First-principles data

r²SCAN gives the magnesium gold tungsten nitride MgAuW₃N₅ [R3m] a formation energy from the elements of -0.60 eV per atom.
G0W0 from r2SCAN (with r2SCAN's spin-orbit coupling added) gives the magnesium zinc beryllium telluride MgZn₂Be₂Te₅ [C2] a minimum vertical band gap from one-shot GW with spin-orbit coupling of 3.33 eV and a calculated offset of the smallest direct gap above the band gap in G0W0 with SOC of 0.24 eV.
r²SCAN gives Re6RuCN2 [P-6m2] (rich: C) an E_surf for the lowest-energy termination of the most easily formed face in the C-rich limit of 1.21 J m⁻² and a WF of the most easily formed facet in its most stable termination at the carbon-rich chemical potential limit of 6.84 eV.
PBEsol, with faces that a learned potential relaxed and DFT didn't gives LaYO3 [C2/m] a nanoparticle formation energy ΔEf at a size of 5 nm, using slab models relaxed only with a machine-learned interatomic potential of -3.390 eV per atom.
GW (G0W0 from r2SCAN) predicts that the magnesium molybdenum oxide Mg₂Mo₃O₈ [P6₃mc] (start: r²SCAN) has a calculated band gap Eg of 3.20 eV.
r²SCAN gives YScOSe2 [Pnma] a density of 5.06 g cm⁻³, a decomposition energy ΔEd (compound minus competing phases) of 0 meV atom⁻¹ and an E_coh of 5.92 eV per atom.
r²SCAN gives the silver gold aluminum oxide Ag₂Au₇Al₃O₆ [C2/m] a volume per atom of 13.2 Å³/atom.
r2SCAN+rVV10 gives the (130) surface of aluminum telluride Al₂Te₃ [Cc] a surface energy of 0.54 J m⁻².
r2SCAN+rVV10 predicts that the intermetallic SrSn₂Bi(041) surface [Cmcm] has a surface energy of 0.49 J m⁻².
r²SCAN predicts that intermetallic Pd₂Bi [I4/mmm] has a volume per atom of 18.6 Å³/atom.
HSE gives the cesium lead copper fluoride Cs₃Pb₄CuF₁₂ [I4̄2m] a net magnetic moment μ of 0.00 Bohr magnetons per atom.
r²SCAN predicts that Rh3Au2Al4 [I4/mmm] has a net magnetic moment μ of 0.00 Bohr magnetons per atom.
HSE gives Be4Se3S [I-42m] a net magnetic moment μ of 0.00 Bohr magnetons per atom.
r2SCAN+rVV10 gives the rubidium lutetium oxide RbLuO₂ [R3̄m] a volume per atom of 16.1 Å³/atom. Measurements on it find a volume of 15.98 Å³/atom (diffraction).
r2SCAN+U predicts that InVO₄-III has a calculated band gap Eg of 3.62 eV.
r²SCAN gives the (114) surface of hafnium antimonide Hf₂Sb [I4/mmm] a surface energy of 1.27 J m⁻².
r2SCAN+rVV10 gives SnTaS2 [P63/mmc] a formation energy from the elements of -0.97 eV per atom.
r²SCAN predicts that intermetallic PaCo [Cmcm] has a net magnetic moment μ of 0.00 Bohr magnetons per atom.
r²SCAN predicts that intermetallic Sc₂Nb₅Ga₃Al₂₀ [Cmmm] has a decomposition energy ΔEd (compound minus competing phases) of 32 meV atom⁻¹, an E_coh of 4.44 eV per atom and a DOS at the Fermi level of 0.18 per eV per atom.
r²SCAN gives SrFe₇Sc₁₅InS₃₂ [R3m] a volume per atom of 21.2 Å³/atom.
B3LYP predicts that AgCu15InB15S32 [P-4] has a formation energy from the elements of -0.42 eV per atom.
the study of adsorption in HSE06 (starting from r2SCAN's structures) gives the (001) surface of potassium gadolinium hafnium oxide KGdHfO₄ [P4̄2₁m] a H₂O adsorption energy (HSE06) of -0.84 eV.
r²SCAN predicts that YPaSb2 [P4/nmm] has a density of 7.76 g cm⁻³, a decomposition energy ΔEd (compound minus competing phases) of 15 meV atom⁻¹, an E_coh of 4.89 eV per atom and a DOS at the Fermi level of 0.79 per eV per atom.
r²SCAN gives interstitial helium in lanthanum niobium nitride La₃Nb₂N₆ [I4/mmm] an E_bind (single He interstitial) of -0.90 eV, a relaxation volume of one He interstitial of 3.4 Å3 and a ΔM_tot of the cell on adding one He atom of 0.00 Bohr magnetons.
HSE06, as a correction to r2SCAN+rVV10 gives the (102) surface of lead fluoride PbF₃ [P4₂/mcm] a HSE06 depth of the valence band maximum below the vacuum level of 9.07 eV and a depth of the HSE06 conduction band edge below the vacuum level at the most stable surface of 5.58 eV.
r2SCAN+rVV10 predicts that Ag₄PbMg₁₃In₂Te₂₀ [I4̄] has a formation energy from the elements of -0.72 eV per atom.
r²SCAN gives the (111) surface of HfGe7O16 [P2] a surface energy of 0.93 J m⁻².
r²SCAN predicts that Mo16Ga5Al7B16 [Cmm2] has a volume per atom of 11.3 Å³/atom.
r²SCAN gives the (101̄0) surface of molybdenum technetium carbide Mo₂Tc₂C₃ [P6̄m2] a surface energy of 3.29 J m⁻².
r²SCAN gives the (010) surface of Ti2TaO2N3 [Cmcm] a surface energy of 0.95 J m⁻².
r²SCAN gives the sodium mercury telluride Na₁₆Hg₃Te₈ [R3̄m] a volume per atom of 30.0 Å³/atom.
r²SCAN gives rocksaline MgWN₂ (elements: metals) a lowest antisite pair formation energy of 6.60 eV.